With PBE+U, we obtain for rocksalt manganese(II) oxide (remark: not the ground state) a highest spin moment of any atom of 4.493 Bohr magnetons. When it is measured, the ordered moment is 5 μB (for Mn, neutron diffraction).

Calculations on C4Ge4Si5Sn3 [P3m1, No. 156] (at 10 GPa) with DFT (LDA) yield a volume of 16 A^3/atom.

With PET-OMat-S (machine-learned potential), we obtain for PdPtSi2 [Pmc21, No. 26] a bulk modulus of 159 GPa.

Calculations on Co7Ge3Si3Ti4 [R3m, No. 160] (-2% biaxial strain in the (0001) plane) with PET-OMat-S (machine-learned potential) yield an E(ε) − E(0) of 12.59 meV per atom and a mean biaxial stress (tension positive) of -8.196 GPa.

Calculations on Mg3CrAu10Hg2 [Pmm2] with DFT (PBE) yield a ΔHf of -0.2 eV/atom.

With SCAN, we obtain for zirconia (ZrO2) [Pca21, No. 29] (remark: doubtful: it includes the strain energy of another functional's geometry) a ΔHf of -3.8 eV/atom. In the lab, ZrO2 (α, monoclinic, P21/c) shows a formation enthalpy of -263.04 kcal/mol (single crystal, 298.15 K).

With DFT (PBEsol), we obtain for AuO2Tl [R-3m, No. 166] a density of states N(E) averaged over approximately EF ± 0.2 eV of 0.325 states/eV per atom and a mean magnitude of the group velocity on the Fermi surface of 3.263 10⁵ m/s.

With Stillinger-Weber (force field), we obtain for Cd4HgTe6Zn [Pm, No. 6] a volume of 33 A^3/atom.

Calculations on Fe6Ru [C2/m, No. 12] (+3% uniaxial strain along [010]) with DFT (LDA) yield a net spin moment of 2.0 μB/atom.

With DFT (LDA), we obtain for silicon tetrabromide (SiBr4) [P21/c, No. 14] (+0.5% biaxial strain in the (100) plane) an electron effective mass m* of 0.78 m0.

With GFN1-xTB (tight binding), we obtain for CaF2-type nickel disilicide (-2% uniaxial strain along [111]) an E(ε) − E(0) of 0.781 meV per atom and a uniaxial stress (+ tensile, − compressive) of -1.200 GPa.

With DFT (PBEsol), we obtain for TlAlZr2O6 [Amm2] (on the lattice of TlGaZr2O6) an average nearest-neighbor distance of 2.002 Å and an Al-site bond length averaged over the 5 nearest neighbours of 1.926 Å.

With DFT (PBE), we obtain for anatase (titanium dioxide) a calculated Eg of 2.1 eV. When it is measured, the band gap is 3.2 eV (anatase).

Calculations on S4VW [P-6m2, No. 187] with rev-vdW-DF2 yield a lowest q = 0 optical phonon frequency ν_opt (minus sign if imaginary) of 31.82 cm⁻¹.

With DFT (LDA), we obtain for InO4ScZn [R3m, No. 160] a volume of 12 A^3/atom.

With DFT (PBE), we obtain for Al2AsP [R3m, No. 160] (+3% uniaxial strain along [0001], other dimensions held) a static relative permittivity of 11.